First-principles data

HSE06@PBE run on tetragonal HgBr2 (mercuric bromide) (space group P42/nmc), -2% (001) biaxial strain finished: calculated minimum direct band gap = 2.436 eV [experiment: unstrained HgBr2 (Cmc21): band gap 3.3 eV]
PET-OMAD-S (machine-learned potential) run on tetragonal W3MoO12 (tungsten molybdenum oxide) (space group I4mm), -0.5% (001) biaxial strain finished: atomic volume = 13.9 Å^3/atom
revPBE run on InAuO (space group Cmme) finished: mean density of states in a window of roughly ±0.2 eV centred on EF = 0.055 states/eV per atom
PBE+D3(BJ) run on monoclinic BiSbSeTe2 (space group P21/m) finished: atomic volume = 31.0 Å^3/atom